compound, symmetry, case, experimental value, theory, remark, result
TaAs, #109, "tungsten incorporated on the tantalum sublattice (W_Ta), 1 of 18 replaced", -, PET-MAD-S 1.6 (machine-learned potential), -, energy of substitution 1.53 eV
Fe7GaN2, #225, "oxygen incorporated on the nitrogen sublattice (O_N), 1 of 8 replaced", -, DFT-PBEsol, -, energy of substitution -0.13 eV
RhSn4, #125, -, -, r²SCAN+SOC, doubtful: it includes the strain energy of another functional's geometry, heat of formation -0.19 eV atom⁻¹
Pt7Cu5, #5, -, -, DFT-HSE06, -, D(E) averaged from about 0.4 eV below to about 0.4 eV above EF 0.578 states/eV per atom
TaIrSi, Pnma, "Nb substituting for Ta, 1 in 8", -, DFT-PBEsol, -, energy of substitution -0.17 eV
InBi, Pmmn, "(010) surface, 11.3 Å film", -, vdW-DF-cx, doubtful: it includes the strain energy of another functional's geometry, surface energy 0.54 J m⁻²
NbNi3, #166, -, -, HSE12, -, D(E) averaged from about 0.4 eV below to about 0.4 eV above EF 0.287 states/eV per atom
chalcopyrite AgInTe2, -, "lead incorporated on the indium sublattice (Pb_In), 1 of 8 replaced", -, r²SCAN+rVV10, -, energy of substitution 1.04 eV
BaAuIn2Ge, I4mm, "neutral In vacancy, 25-atom cell", -, DFT-HSE06, -, D(E) averaged from about 0.4 eV below to about 0.4 eV above EF 0.289 states/eV per atom
nadorite (PbSbO2Cl), -, -, volume 18.69 Å³/atom (diffraction), DFT-PBEsol, -, cell volume per atom 18.4 A^3/atom
CdCl2-type CoCl2, R-3m, "sheet, 2 layers", -, DFT-PBEsol, -, magnetic moment 1.00 μB per atom
La2VPt3Si4, #115, "neutral antisite silicon on the platinum sublattice (Si_Pt) (5-fold site), 30-atom cell, chemical potentials of the pure elements", -, MACE-MPA-0 (machine-learned potential), -, energy of formation 1.76 eV